Calculated properties

LC-ωPBE predicts that Bi3 Cl1 O4 [C2/c, no. 15] (single point on the r2SCAN geometry) has a calculated E$_{gap}$ of 8.45 eV. Experiment gives it an optical gap of 2.79 eV (powder, indirect).

B3LYP gives the manganese oxide Mn$_2$O$_3$ [Pbca, no. 61] a calculated E$_{gap}$ of 2.49 eV. As measured, Mn2O3 (ζ, perovskite, P-1) has a band gap of 0.45 eV (direct).

G0W0 from HSE06 gives alpha-CoI$_2$ [P-3m1, no. 164] (using the Hubbard-U-corrected r2SCAN-rVV10 structure) a calculated E$_{gap}$ of 3.59 eV.

G0W0 from r2SCAN gives PdSe [P42/mbc] (on the r2SCAN structure) a calculated E$_{gap}$ of 0.70 eV. As measured, PdSe (B34, P42/m) has a band gap of 0.2 eV (polycrystal, thermal gap, n-type).

r2SCAN0 gives Ba1 I4 O12 Pd1 [P1, no. 1] (single point on the r2SCAN geometry) a calculated E$_{gap}$ of 4.92 eV. Experiment gives it a band gap of 1.97 eV (UV-vis diffuse reflectance).

r2SCAN with spin-orbit coupling gives Cs1 S2 Sb1 [P2$_1$/c, no. 14] (geometry from r2SCAN plus rVV10 nonlocal correlation) a calculated E$_{gap}$ of 2.15 eV.

PBE+D3 predicts that K4Nb6O17 [Pna21] has a calculated E$_{gap}$ of 2.89 eV. Measurements on it find a band gap of 3.4 eV (layered structure).

HSE06+D3 predicts that rock-salt KI has a calculated E$_{gap}$ of 5.15 eV. Experimentally, it has a band gap of 6.2 eV (rocksalt).

r2SCANh gives the dysprosium oxide Dy$_2$O$_3$ [Ia-3, no. 206] (single point on the r2SCAN geometry) (remark: 4f levels left out) a calculated E$_{gap}$ of 5.29 eV. When it is measured, the band gap is 4.9 eV.

BLYP gives brucite Mg(OH)2 [P-3m1] a calculated E$_{gap}$ of 3.94 eV.

HSE06+D3 predicts that rhombohedral perovskite PrAlO$_3$ (remark: 4f levels left out) has a calculated E$_{gap}$ of 5.51 eV.

HSE06+D3 gives K2Si2O5 [Cc] a calculated E$_{gap}$ of 6.32 eV.